Computed values

formula, symmetry, case, observed, functional, result
NbInSr₂S₆, Pmm2, -, -, DFT-PBE, hole eff. mass (directional harmonic avg.) 0.711 m_e
ZnCdO₂, P4̄m2, +1.5% [100] uniaxial strain, -, PET-MAD-S 1.6 (machine-learned potential), mean atomic volume 13.9 Å^3/atom
SbO2Br, P4/mmm, -, -, MACE-MPA-0 (machine-learned potential), mean atomic volume 20.9 Å^3/atom
CdHgSSe, R3m, at 1 GPa, -, DFT-PBEsol, lowest zone-centre optic mode frequency (negative when imaginary) 26.91 cm-1
4H-ZnS, P63mc, started as P63mc (form 1), "volume = 19.81 Å³/atom (4-layer polytype, diffraction)", Stillinger-Weber (force field), mean atomic volume 19.7 Å^3/atom
double perovskite WMgSr₂O₆, I4/m, -, "optical gap = 3.6 eV (onset of absorption, approximate)", revPBE+SOC, calculated band gap 3.02 eV
Mo₂S₃Se, P3̄m1, "P3̄m1-ordered, unlike-pair fraction 5%", -, PBE+D3(BJ), mean atomic volume 17.9 Å^3/atom
ZnBe₃O₃Se, Pm, -0.75% [100] uniaxial strain, -, HSE06@PBE, calculated direct band gap 1.353 eV
Al₃GaN₄, P4̄3m, (001) plane strained biaxially by -1.6%, -, PET-OMat-S (machine-learned potential), mean atomic volume 10.7 Å^3/atom
Ge₃Si₃N₈, C2, (100) plane strained biaxially by +3%, -, DFT-PBEsol, distance from Ge to its farthest first-shell neighbor 1.880 angstrom; (100) out-of-plane strain -3.358 %
TiSrO₃, P4mm, -, "TiSrO3 (cubic perovskite): smallest direct gap = 3.75 eV (298 K, Gamma-Gamma)", DFT-PBE, calculated direct band gap 2.280 eV
AlRe₃, Cmcm, -, -, DFT-PBEsol, mean atomic volume 14.6 Å^3/atom